Computed values

Cd5Cu3 in I4mm by r²SCAN+D3(BJ)-ATM => volume per atom 16.9 Å³/atom
cesium nitrite in P3121 by SevenNet-0 (machine-learned potential) => volume per atom 21.2 Å³/atom
CoCuAl in I4mm, +1.5% uniaxial deformation along [100] by PET-OMat-S (machine-learned potential) => volume per atom 12.0 Å³/atom
In7NP6 in I-4m2 by PET-MAD-S 1.6+D3(BJ) (machine-learned potential) => volume per atom 23.6 Å³/atom
NbSn3S2Se6 in P2/m, -1% uniaxial strain along [001] by rev-vdW-DF2 => volume per atom 24.7 Å³/atom
Au2WSe in R-3m by HISS => volume per atom 19.8 Å³/atom
C7H7N5O2S in P-1, under an applied pressure of 3 GPa by r²SCAN+D3(BJ) => volume per atom 9.0 Å³/atom [observed: C7H7N5O2S (P-1) at ambient pressure: volume 10.99 Å³/atom (296 K, diffraction)]
Na2TlNbO4 in I-42m by LDA => volume per atom 15.5 Å³/atom
LiNbO3-type ZnGeO3 in R3c by PET-OMat-S (machine-learned potential) => volume per atom 9.9 Å³/atom
NaCa3Ta4N8 in R-3m, -0.75% uniaxial deformation along [11-20] by PBEsol => volume per atom 11.7 Å³/atom
scheelite-type barium molybdate, +1.5% uniaxial deformation along [100] by HSE06 => volume per atom 16.9 Å³/atom [observed: unstrained BaMoO4 (I41/a): volume 16.67 Å³/atom (298 K, diffraction)]
ScHfLuTi5 in Amm2 by MACE-MPA-0 (machine-learned potential) => volume per atom 19.7 Å³/atom